DFT results

## MnGaSi (No. 139), +2% biaxial strain in the (001) plane
SG4 results
mean atomic volume: 13.5 Å³/atom

## BaAu (P63/mmc)
PET-OMAD-S (machine-learned potential) results
mean atomic volume: 38.8 Å³/atom
lab value: BaAu (Pnma): volume = 32.83 Å³/atom (diffraction)